Calculated properties

trigonal LaYO3 (P3m1), uniaxially strained by -0.75% along [1-100]
functional: PBE0
calculated smallest direct gap: 6.772 eV

wurtzite ZnS (P6_3mc), +2% (0001) biaxial strain
functional: SevenNet-0 (machine-learned potential)
volume: 21 Å³ per atom
measured: unstrained ZnS (P63mc): volume = 19.81 Å³/atom (diffraction)

trigonal Na3BrI2 (P-3m1)
functional: WC
mean electron mass: 0.29 electron masses

AcH2 (Fm-3m)
functional: r²SCAN
lattice constant a: 5.919 Å
density: 7.336 g/cm³
mean distance to the nearest neighbour: 2.563 Å
shortest distance from Ac to its first shell of neighbours: 2.563 Å
longest distance from Ac to its first shell of neighbours: 2.563 Å
measured: a = 5.67 Å (fcc), density = 8.35 g/cm³ (fcc)

Al4P3As (Amm2), +2.4% uniaxial strain along [010], other dimensions held
functional: r²SCAN
remark: doubtful
mean electron mass: 0.31 electron masses

cubic SrO (Fm-3m), in the BaO lattice
functional: HSE
calculated smallest direct gap: 3.933 eV
measured: unstrained SrO (NaCl structure, Fm-3m): smallest direct gap = 5.79 eV (2 K, at X)

tetragonal GeSb2S4 (I-4m2)
functional: LAK
volume: 24 Å³ per atom

rhombohedral ordered HTa0.5Nb0.5O3 (R32)
functional: SevenNet-0 (machine-learned potential)
energy of formation: -1.9 eV per atom